Computed values

When hexagonal AlN (space group P63/mmc, No. 194) is calculated with rev-vdW-DF2, the lowest zone-center optical phonon frequency (negative if imaginary) is -42.16 cm⁻¹. When monoclinic TiMo2NiGe8 (space group Pm, No. 6) is calculated with SevenNet-l3i5 (machine-learned potential), the bulk modulus B0 is 115 GPa. We ran DFT-PBE on monoclinic Pt2Ni2GeSi3 (space group Pm, No. 6) and found that its smallest first-neighbour distance of nickel is 2.323 Å and its maximum distance from Ni to its first-shell neighbors is 2.920 Å. When a two-dimensional (2D) nanosheet of WS2 (biaxial in-plane strain ε = +1%) is calculated with DFT-PBE, the WF is 5.67 eV. When tetragonal SrPbTi2O6 (space group I-42m, No. 121) (+0.5% (001) biaxial strain) is calculated with DFT-PBE, the electron band mass is 0.62 m0. When tetragonal Mn6AgZnN2 (space group P4/mmm, No. 123) is calculated with SevenNet-0 (machine-learned potential), the formation enthalpy is -0.16 eV/atom. We ran PET-OMat-S (machine-learned potential) on tetragonal Eu2STe (space group P4/mmm, No. 123) and found that its lowest zone-center optical phonon frequency (negative if imaginary) is 43.00 cm⁻¹. When hexagonal Ti4TeS3 (space group P-6m2, No. 187) is calculated with SevenNet-0 (machine-learned potential), the average volume per atom is 16.3 A^3/atom. When coloradoite (HgTe) is calculated with DFT-r2SCAN, the bulk modulus B0 is 40 GPa. Experimentally, HgTe (F-43m) has a bulk modulus of 42.3 GPa (zincblende). When CaCo2P2 (space group I4/mmm) is calculated with DFT-PBEsol, the ρ × λ (directional average) is 13.00 10⁻¹⁶ Ω m², the ρλ perpendicular to the c-axis is 14.09 10⁻¹⁶ Ω m² and the ρλ along the c-axis is 11.26 10⁻¹⁶ Ω m². We ran DFT-PBEsol on 3C-SiC (space group F-43m) (remark: without LO-TO splitting) and found that its maximum zone-center phonon frequency (no LO-TO splitting) is 789 cm⁻¹. Measurements on it find a highest zone-centre phonon of 797.5 cm⁻¹ (3C (zinc blende), 292 K, FTIR reflectance). We ran DFT-PBE on tetragonal ZrSiS (space group P4/nmm, No. 129) (+2.4% (001) biaxial strain) and found that its elastic strain energy is 16.27 meV atom⁻¹ and its average in-plane stress (tensile positive) is 6.155 GPa.